Computed values

Calculations on Ga3NP2 (I-4m2) ((001) biaxial strain, ε = +0.75%) with PBEsol yield a volume per atom of 16.9 Å³ per atom.
Calculations on InAl2BN4 (P-42m) (under uniaxial strain of +1% in the [001] direction) with PET-MAD-S 1.6 (machine-learned potential) yield a volume per atom of 10.3 Å³ per atom.
With PET-OMAD-S (machine-learned potential), we obtain for AuAgLi2 (Fm-3m) a volume per atom of 14.6 Å³ per atom.
Calculations on B2 ruthenium monosilicide (under uniaxial strain of -0.75% in the [110] direction) with PET-OMAD-S (machine-learned potential) yield a volume per atom of 12.3 Å³ per atom.
With r2SCAN, we obtain for Ta2VB6 (R-3m) a volume per atom of 8.8 Å³ per atom.
Calculations on In4P3Bi (I-42m) with PBEsol yield a volume per atom of 28.1 Å³ per atom.
Calculations on fcc Ir (Fm-3m) with r2SCAN yield a volume per atom of 14.2 Å³ per atom. Measurements on Ir (Fm-3m) find a volume of 14.15 Å³/atom (diffraction).
With PBEsol, we obtain for ordered Cd0.5Hg0.5Se0.5Te0.5 (P3m1) a volume per atom of 31.5 Å³ per atom.